With r2SCAN, we obtain for Cs3Cd2CoF9 in Amm2 a maximum site-projected spin moment of 2.770 μ_B.
With PBEsol, we obtain for antifluorite potassium oxide in Fm-3m (uniaxial [111] strain of -1.6%) a lowest zone-center optical phonon frequency (negative if imaginary) of 156.5 1/cm, a direction-averaged optical dielectric constant of 3.204, a n<sub>avg</sub> (long-wavelength limit, mean over directions) of 1.790 and a double refraction (n<sub>e</sub> − n<sub>o</sub>) of 0.006.
With r2SCAN, we obtain for Tl<sub>2</sub>In<sub>2</sub>IClBr<sub>2</sub> in P4mm an E<sub>form</sub> of -0.89 eV/atom.
With HSE06, we obtain for AlSb in F-43m a theoretical direct band gap of 2.355 eV. Experimentally, it has a smallest direct gap of 2.15 eV.
Calculations on GeSi<sub>2</sub> in P3m1 with r2SCAN yield an E<sub>form</sub> of 0.03 eV/atom.
Calculations on TiFeCoPt in P4mm with WC yield a magnetization M of 0.84 μB/atom.
With PBE, we obtain for a sheet of GaSbTe<sub>3</sub> an E<sub>vac</sub> − E<sub>F</sub> of 4.99 eV.
With SevenNet-0 (machine-learned potential), we obtain for Ba2SnTiO6 in P4/mmm (-3% biaxial strain in the (110) plane) a volume per atom of 13.4 Å^3/atom.
Calculations on BaSn<sub>2</sub>Bi<sub>2</sub> in P-3m1 with LDA yield a lowest zone-center optical phonon frequency (negative if imaginary) of 31.93 1/cm.
With r2SCAN, we obtain for alpha-germanium telluride in R3m a volume per atom of 28.0 Å^3/atom. Experiment gives GeTe (Fm-3m) a volume of 27.16 Å³/atom (diffraction).
Calculations on NbNCl in Pmn2<sub>1</sub> with r2SCAN yield a N(E) within ~0.2 eV of E<sub>F</sub> of 0.346 states/eV per atom.
Calculations on Hf2Pt2S7Se in Cm with PET-MAD-S 1.6 (machine-learned potential) yield an E<sub>form</sub> of -1.03 eV/atom.